compound  space group  system  experiment  theory  remark  result
PdTe2  -  free-standing 2D crystal, biaxially strained in plane by +2%  -  GGA-PBEsol  without LO-TO splitting  highest zone-center phonon 220 cm-1
ordered Ge0.25Si0.75O2  Immm  +1.5% equibiaxial strain in (001)  -  RPBE+D3  -  volume 8.7 Å³/atom
CaCl2-type CaBr2  Pnnm  -2.4% biaxial strain in the (100) plane  CaBr2 (Pnnm): a = 6.584, b = 6.871, c = 4.342 Å (diffraction, on the paper's own axes); unstrained CaBr2 (Pnnm): density 3.35 g/cm³ (298 K)  GGA-PBEsol  -  lattice constant a 6.684 Å; lattice constant b 6.686 Å; lattice constant c 4.201 Å; density 3.536 g/cm³; mean distance to the nearest neighbour 2.852 Å; shortest distance from Ca to its first shell of neighbours 2.852 Å
AlB2N4Y  R3m  -  -  GGA-PBEsol  -  hole mass (harmonic mean over directions) 0.722 m_e
CdGa2S4  Fd-3m  -  CdGa2S4 (I-4): volume 22.37 Å³/atom (diffraction)  GGA-PBEsol  -  volume 19.9 Å³/atom
cubic perovskite AgF3Mg  -  -  -  PET-MAD-S 1.6 (machine-learned potential)  -  shear modulus (Hill average) 43.53 GPa; Young's modulus (Hill average) 112.4 GPa; elastic constant C11 166.1 GPa; elastic constant C12 51.59 GPa; elastic constant C44 36.19 GPa; Poisson's ratio (Hill average) 0.291
BaCaSn2O6  P4/mmm  -  -  GGA-PBEsol  without LO-TO splitting  highest zone-center phonon 789 cm-1
ordered Sn0.5Si0.5O2  C2221  +1% equibiaxial strain in (001)  -  GGA-PBEsol  -  electron effective mass 0.54 m_e
cubic CV  -  -  density 5.71 g/cm³ (cubic), a = 4.15 Å (NaCl type)  GGA-PBEsol  -  density 5.982 g/cm³; mean distance to the nearest neighbour 2.060 Å; lattice constant a 4.119 Å; mean distance from the C site to its 6 nearest neighbours 2.060 Å
Si2TiV  Pmm2  -1.2% equibiaxial strain in (010)  -  MACE-MPA-0 (machine-learned potential)  -  energy relative to the unstrained cell 1.932 meV/atom; mean in-plane stress, positive in tension -1.875 GPa
ordered ZrGa1.5Al1.5  I-4m2  -  -  GGA-PBEsol  -  volume 16.8 Å³/atom
In2N3Sc  Cmc21  -  -  r²SCAN  -  volume 15.2 Å³/atom
ordered Mg2Ge0.5Si0.5O4  P3m1  +1.6% strain along the [0001] axis, no transverse cell relaxation  -  r²SCAN  -  hole mass (harmonic mean over directions) 4.103 m_e; energy relative to the unstrained cell 2.706 meV/atom; uniaxial stress, positive in tension 5.533 GPa
anti-Ruddlesden-Popper OP2Sr4  I4/mmm  +3% equibiaxial strain in (001)  -  GGA-PBE  -  volume 27.9 Å³/atom
AlCuTe2  I-42d  -  band gap 2.06 eV  HSEsol  -  theoretical smallest direct gap 2.173 eV
fluorite-type CoSi2  Fm-3m  -1% biaxial strain in the (111) plane  -  GGA-PBEsol  without LO-TO splitting  highest zone-center phonon 356 cm-1